DFT results

GGA-PBEsol run on tetragonal ZrNi2Si2 [I4/mmm, tetragonal] finished: volume = 13.4 Å³/atom; vs measured: volume 13.61 Å³/atom (diffraction)